Simulation summary

formula  space group  theory  result  expt.
diarsenic trioxide (As$_{2}$O$_{3}$)  Fdd2, No. 43  HSE06  theoretical least direct gap 4.80 eV  As2O3 (monoclinic, P21/c): band gap = 4.0 eV
silver chromium diselenide (AgCrSe$_{2}$)  P6$_{3}$mc, No. 186  HSE06  theoretical least direct gap 1.84 eV  AgCrSe2 (R3m): smallest direct gap = 0.84 eV (film, 100 nm, optical absorption edge)
Cs$_{2}$Sb$_{4}$O$_{7}$  C2, No. 5  r²SCAN  theoretical least direct gap 3.41 eV  -
RbSnIO$_{6}$  P6$_{3}$22, No. 182  r²SCAN  theoretical least direct gap 3.23 eV  -
fergusonite lanthanum niobate  C2/c, No. 15  HSE06  theoretical least direct gap 5.43 eV  band gap = 4.35 eV (monoclinic fergusonite, powder, UV-vis diffuse reflectance)
ThRhH5  Pmc21  r²SCAN  theoretical least direct gap 0.53 eV  -
Ge$_{2}$Sb$_{2}$Te$_{4}$Se  P3m1, No. 156  HSE06  theoretical least direct gap 0.74 eV  Ge2Sb2Te4Se (alloy, R-3m): band gap = 0.59 eV (film, FTIR reflectance and ellipsometry)
LiSiBO4  I-4  GGA-PBE  theoretical least direct gap 6.82 eV  -
strontium titanium oxide (SrTiO$_{3}$)  R$\bar{3}$, No. 148  HSE06  theoretical least direct gap 5.44 eV  SrTiO3 (cubic perovskite, Pm-3m): smallest direct gap = 3.77 eV (single crystal, 300 K, spectroscopic ellipsometry)
Rb$_{2}$NiFeO$_{4}$  P222$_{1}$, No. 17  r2SCAN+U  theoretical least direct gap 1.91 eV  -
NaSr$_{2}$AuO$_{4}$  P4/mmm, No. 123  HSE06  theoretical least direct gap 3.14 eV  -
beta-silver tetraiodomercurate(II)  -  HSE06  theoretical least direct gap 2.22 eV  Ag2HgI4 (I-4): band gap = 2.45 eV (nanostructure, diffuse reflectance)
NaBaP  P6$_{3}$/mmc, No. 194  HSEsol  theoretical least direct gap 1.42 eV; density 3.84 g/cm³  -
vanadyl molybdate (VMoO$_{5}$)  P4/nmm, No. 129  HSE06  theoretical least direct gap 3.31 eV; density 3.67 g/cm³  VMoO5 (P4/n): band gap = 1.6 eV (photoacoustic spectroscopy)
LiY2CuSe4  P3m1  HSE06  theoretical least direct gap 2.75 eV  -
Li2MgO2  Fdd2  r2SCANh  theoretical least direct gap 5.63 eV; density 2.38 g/cm³; energy above competing phases 118 meV/atom  -
K$_{2}$ZnTe$_{2}$  Ibam, No. 72  HSE06  theoretical least direct gap 3.09 eV  band gap = 3.0 eV (powder, optical)
Mo$_{2}$TeBr$_{5}$  C2/m, No. 12  HSE06  theoretical least direct gap 2.17 eV  -
marcasite-type iron diselenide  -  HSE06  theoretical least direct gap 2.20 eV  -
CaPtO3  Cmcm  HSE06  theoretical least direct gap 3.26 eV; density 8.29 g/cm³; energy above competing phases 12 meV/atom  -
CsMgAlF$_{6}$  Imma, No. 74  GGA-PBE  theoretical least direct gap 7.01 eV  -
K$_{2}$MgSiSe$_{4}$  I$\bar{4}$2m, No. 121  HSE06  theoretical least direct gap 3.71 eV  -
cesium hexafluoroaurate (CsAuF$_{6}$)  R$\bar{3}$, No. 148  HSE06  theoretical least direct gap 4.57 eV  -
SrCaCo$_{2}$O$_{5}$  Pmc2$_{1}$, No. 26  r²SCAN  theoretical least direct gap 0.25 eV  -
rubidium ferrite (RbFeO$_{2}$)  R$\bar{3}$c, No. 167  r2SCAN+U  theoretical least direct gap 3.75 eV  -
α-chromium tetrafluoride  -  r²SCAN  theoretical least direct gap 1.16 eV  -
LiAlGe$_{2}$P$_{4}$  I$\bar{4}$, No. 82  HSE06  theoretical least direct gap 2.04 eV  -
CsReO4  I41/a  GGA-PBE  theoretical least direct gap 4.44 eV  -
LiScS$_{2}$  Pm, No. 6  HSE06  theoretical least direct gap 2.08 eV  -
RbTlBr$_{3}$  P2$_{1}$/m, No. 11  HSE06  theoretical least direct gap 2.90 eV  -
Ag$_{2}$BeSiS$_{4}$  I$\bar{4}$, No. 82  HSE06  theoretical least direct gap 3.53 eV  -
Rb3AuHg2Pb2  C2/m  HSE06  theoretical least direct gap 0.36 eV  -